Computed values

Formula	Space group	Case	Theory	Remark	Result	experimental value
NiIn4AuSn4	C2	-	LAK	doubtful: it includes the strain energy of another functional's geometry	formation energy from the elements 0.1 eV/atom	-
TaNbP2	P-6m2	+2.25% biaxial strain in the (0001) plane	LDA	-	calculated bandgap energy 0.0 eV	-
Cd4S2TeSe	P-4m2, no. 115	-	Stillinger-Weber (force field)	-	volume 28 Å3/atom	-
AlInO3	R-3c, no. 167	in the ScInO3 lattice	SCAN	-	direction-averaged hole mass mh (harmonic mean) 0.637 m₀	-
Ba3ScFeO6	R-3c, no. 167	-	r²SCAN	-	max. atomic spin moment ms 4.060 Bohr magnetons	-
EuSrSe2	P4/mmm	-	SevenNet-0 (machine-learned potential)	-	incompressibility 43 GPa	-
D019 Zr3Al	-	-	GGA-PBEsol	-	formation energy from the elements -0.3 eV/atom	-
2H-SiGe	-	uniaxial strain ∥ [0001]: -3.6%	r²SCAN	doubtful; without LO-TO splitting	ω_max(Γ) 433 cm-1	Si0.5Ge0.5 (diamond-type random alloy, Fd-3m): highest zone-centre phonon 490 cm⁻¹ (film, 300 K, Raman scattering)
GeSiO4	P2_1, no. 4	uniaxially strained by +1.6% along [001], zero transverse strain	GGA-PBEsol	doubtful	direction-averaged hole mass mh (harmonic mean) 2.774 m₀	-
La5YO9	Cm, no. 8	-	GGA-PBEsol	doubtful	direction-averaged hole mass mh (harmonic mean) 2.275 m₀	-
Ti3HfCP3	R3m, no. 160	uniaxial strain ∥ [0001]: -4.5%	GGA-PBE	-	D(E) averaged from about 0.2 eV below to about 0.2 eV above EF 0.516 states/eV per atom; strain-induced change in total energy 15.99 meV/atom; tension-positive uniaxial stress -7.384 GPa	-
AlGa2N3	Cc	-	r²SCAN	-	⟨dNN⟩ (Ga site, 3-fold coordination) 1.951 angstrom	-